Computed values

Task: estimate the HSE06 hybrid DFT result for ZrMo2O8 (P-3m1).
Answer: calculated electronic band gap 4.6 eV

In the lab, Li3TaO4 (alloy, Fm-3m) shows a band gap of 4.65 eV.
Task: estimate the GW (G0W0 from r2SCAN) result for Li3TaO4 (I-43m).
Answer: calculated electronic band gap 7.2 eV

Task: estimate the HSE06 hybrid DFT result for BeCN2 (Cmc21).
Answer: calculated electronic band gap 1.8 eV

Task: estimate the r2SCAN meta-GGA result for RuThGe2 (P2_1/m, monoclinic).
Answer: calculated electronic band gap 0.0 eV

Task: estimate the HSE06 hybrid DFT result for Re4AuLi3O8F16 (Pmm2, orthorhombic).
Answer: calculated electronic band gap 1.8 eV

Task: estimate the r2SCAN meta-GGA result for In3LuBa2O8 (Pmc2_1, orthorhombic).
Answer: calculated electronic band gap 2.7 eV

Q: What does r2SCAN meta-GGA give for TlRbO2 (R-3m, rhombohedral)?
A: The calculated electronic band gap is 1.3 eV.

Task: estimate the r2SCAN+rVV10 result for ordered MgSe0.5S0.5 (P4/mmm, tetragonal).
Answer: calculated electronic band gap 2.8 eV

Task: estimate the r2SCAN meta-GGA result for Ta2Pd (P4/nmm).
Answer: calculated electronic band gap 0.0 eV

Measurements on NbAs2 (C2/m) find a band gap of 0 eV (a metal, no gap).
Task: estimate the r2SCAN+rVV10 result for niobium diarsenide (C2/m, monoclinic).
Answer: calculated electronic band gap 0.0 eV

When LaBi (Fm-3m) is measured, the band gap is 0 eV (NaCl type, a metal, no gap).
Task: estimate the GGA-PBEsol result for LaBi (Fm-3m).
Answer: calculated electronic band gap 0.0 eV

Q: What does HSE06 hybrid DFT give for calcite LuBO3 (R-3c)?
A: The calculated electronic band gap is 7.0 eV.

Task: estimate the r2SCAN+rVV10 result for Cd2PO5H (Cc, monoclinic).
Answer: calculated electronic band gap 2.9 eV

Q: What does r2SCAN meta-GGA give for Ta2CTe2 (P-3m1)?
A: The calculated electronic band gap is 0.0 eV.

Q: What does HSE06 hybrid DFT give for Li2B3N3Te (P321)?
A: The calculated electronic band gap is 3.4 eV.

Task: estimate the r2SCAN meta-GGA result for AuPdLa2 (Amm2, orthorhombic).
Answer: calculated electronic band gap 0.0 eV

Q: What does HSE06 hybrid DFT give for NiInSbO6 (P312)?
A: The calculated electronic band gap is 2.8 eV.

Q: What does r2SCAN+U give for Ga2Ni4Sr6O17 (P-1, triclinic)?
A: The calculated electronic band gap is 1.2 eV.

In experiments on CdNa6S4 (P63mc), the band gap is 2.92 eV (diffuse reflectance).
Task: estimate the GGA-PBEsol result for CdNa6S4 (P6_3mc, hexagonal).
Answer: calculated electronic band gap 1.9 eV

Task: estimate the r2SCAN meta-GGA result for YBi(PO4)2 (I-4m2).
Answer: calculated electronic band gap 5.4 eV

Q: What does HSE06 hybrid DFT give for Ba2BiSbO6 (Fm-3m)?
A: The calculated electronic band gap is 2.7 eV.

Task: estimate the r2SCAN meta-GGA result for ScGdCBr (R3m, rhombohedral).
Answer: calculated electronic band gap 0.0 eV

Q: What does r2SCAN+rVV10 give for Sc2PoO2 (I4/mmm)?
A: The calculated electronic band gap is 0.0 eV.

Q: What does HSE06 hybrid DFT give for ZnRa2N2 (I4/mmm, tetragonal)?
A: The calculated electronic band gap is 1.1 eV.